Computed values

perovskite SrFeO3 by WC → magnetization M 0.70 μB/atom [expt.: saturation moment per atom 0.7 μB (in a saturating field, 4 K, pulsed-field magnetization along [111])]
rhombohedral Ti2CuAl3 in No. 166, (11-20) biaxial strain, ε = +2.25% by EAM (force field) (remark: doubtful: it relaxed to a cell whose proportions differ from the given one's by over 8%) → lowest zone-centre optic mode frequency (negative when imaginary) -61.68 cm^-1
tetragonal In5As3Sb2 in No. 119 by PET-OMAD-S+D3(BJ) (machine-learned potential) → isotropic shear modulus μ (Hill approximation) 21.75 GPa, isotropic Young's modulus in the Voigt–Reuss–Hill (VRH) scheme 57.40 GPa, C11 86.33 GPa, C12 27.94 GPa, C13 45.09 GPa, C33 68.76 GPa
tetragonal TiSiO4 in No. 119 by LDA → Debye temperature from elastic constants 453.7 K